DFT results

## hexagonal yttrium heptatantalate (YTa7O19) (P-6c2)
r2SCAN, of the electrons alone, at long wavelengths results
refractive index: 2.249
linear birefringence: 0.061

## orthorhombic magnesium tantalum nitride MgTa2N4 (Cmcm)
r2SCAN meta-GGA results
incompressibility: 218 GPa

## Mg2SnO4 (P4122), (103) surface
r2SCAN meta-GGA results
remark: may be polar
γ_surf: 1.7 J m-2

## trigonal Cs2RbAs2Cl9 (P-3m1)
r2SCAN+rVV10 results
magnetic moment per atom: 0.0 μB per atom

## InAl2N3 (Cmc21)
a calculation of effective masses (r2SCAN on HSE06's structure, without spin-orbit coupling) results
electron effective mass for density of states calculations: 0.28 m₀
m*_DOS,h: 2.00 m₀
mean hole effective mass mh*: 1.57 m₀
smallest vertical gap to the next band up among states near the conduction band edge: 2.33 eV
smallest principal value of the conduction-band effective mass tensor: 0.28 m₀
maximum directional electron effective mass: 0.29 m₀

## triclinic gold tin fluoride Au2SnF8 (P-1)
r2SCAN meta-GGA results
magnetic moment per atom: 0.0 μB per atom

## orthorhombic distrontium copper trioxide (Sr2CuO3) (Immm)
r2SCAN+U+rVV10 results
V/N: 14 Å^3/atom
measured: volume 14.54 Å³/atom (diffraction)

## hexagonal gadolinium indate(11-20) slab
r2SCAN+rVV10 results
E_vac − E_CBM (semilocal DFT): 3.55 eV
VBM depth below vacuum (semi-local functional): 5.92 eV

## Cu3Ti-type Cu3Sn
DFT (PBEsol) results
enthalpy of formation: 0.0 eV atom⁻¹
measured: formation enthalpy -32.8 kJ/mol (orthorhombic Cu3Ti type)

## monoclinic potassium aluminum telluride KAlTe2 (C2/c)
r2SCAN+rVV10 results
D_calc: 3.80 g/cm³
energy relative to competing phases: 10 meV/atom
E_coh: 3.36 eV atom⁻¹

## tetragonal calcium zirconium vanadium oxide CaZrV2O8 (I-4)
r2SCAN meta-GGA results
D_calc: 4.46 g/cm³
energy relative to competing phases: 19 meV/atom
E_coh: 6.37 eV atom⁻¹

## BaZrN2 (P4/nmm)
DD-RSH-CAM with spin-orbit coupling results
computed band gap Eg: 2.3 eV
measured: band gap 1.97 eV (polycrystal, optical absorption edge)

## orthorhombic calcium titanium oxide CaTi2O4(130) slab (Cmcm)
r2SCAN meta-GGA results
γ_surf: 1.0 J m-2

## orthorhombic ordered Sn0.75Ge0.25O2 (Immm), Au interstitial defect (Au_i)
the study of a defect (r2SCAN, against HSE06's band edges) results
ΔHf of the defect at EF = E_VBM + Eg/2 in its most favorable growth limit: 4.30 eV
formation energy of the interstitial with the Fermi level at midgap, referenced to the pure element: 4.30 eV

## monoclinic PZN (Pb3ZnNb2O9) (Cm)
DD-r2SCANH with spin-orbit coupling results
DD-r²SCANH Eg(min. direct) − Eg(fundamental): 0.21 eV

## O3-type sodium thiochromite (R-3m)
HSE06 hybrid DFT results
computed band gap Eg: 2.4 eV

## tetragonal potassium barium tin telluride K2BaSnTe4 (I-42m)
the study of doping limits (r2SCAN+rVV10, against HSE06's band edges) results
n-type doping limit below the conduction band minimum: 0.71 eV
EF − EV at the p-type doping limit: 0.47 eV
minimum of the electron and hole doping limits: 0.47 eV

## monoclinic Sc6As5S(131) slab (C2/m)
r2SCAN meta-GGA results
E_vac − EF: 3.8 eV

## hexagonal bismuth gallium oxide BiGaO2 (P63/mmc)
r2SCAN meta-GGA results
incompressibility: 143 GPa

## rhombohedral NiSn(BO3)2 (R-3)
r2SCAN meta-GGA results
enthalpy of formation: -2.1 eV atom⁻¹

## hexagonal zinc manganese oxide Zn2Mn3O8 (P63mc)
HSE06 hybrid DFT results
V/N: 10 Å^3/atom

## Lu16Cu15VO48 (P1)
r2SCAN+U results
computed band gap Eg: 0.0 eV

## monoclinic Hf5O2N5 (C2/m), B interstitial defect (B_i)
DFT-LDA results
Eb of one added B atom: -0.95 eV
lattice volume expansion due to a single boron interstitial: 2.7 Å3
net cell magnetic moment change ΔM for one added B atom: 0.00 μ_B

## tetragonal titanium tin oxide Ti2Sn3O10 (P-421m)
the study of doping limits (r2SCAN+rVV10, against HSE06's band edges) results
EF − EV at the p-type doping limit: 1.54 eV

## cubic La32PN31 (Pm-3m)
r2SCANh results
enthalpy of formation: -1.5 eV atom⁻¹

## columbite-type magnesium metaniobate, ion: O, by: vacancy, directions: 1
a learned potential (on structures that it relaxed and DFT didn't) results
ML-potential V_O hopping barrier E_mig for the easiest percolating pathway: 1.05 eV

## tetragonal AgCu2AsTe4 (I-42m), neutral vacant Cu site (Va_Cu)
r2SCAN+rVV10 results
total magnetic moment change ΔM upon vacancy formation: 0.00 μ_B

## orthorhombic manganese platinum germanide Mn2Pt5Ge(041) slab (Pbam)
r2SCAN meta-GGA results
γ_surf: 1.5 J m-2

## tetragonal TiAuAl2 intermetallic (P4/mmm)
r2SCAN+rVV10 results
shear modulus μ: 78 GPa
E-modulus: 197 GPa

## Fe6CoGe (R3m)
r2SCAN meta-GGA results
magnetic moment per atom: 2.1 μB per atom

## orthorhombic thulium palladium silicide TmPd2Si (Pnma)
r2SCAN meta-GGA results
enthalpy of formation: -1.0 eV atom⁻¹

## CaFeO(AsO4) (C2/c), (100) surface
r2SCAN+U results
ionization potential: 6.5 eV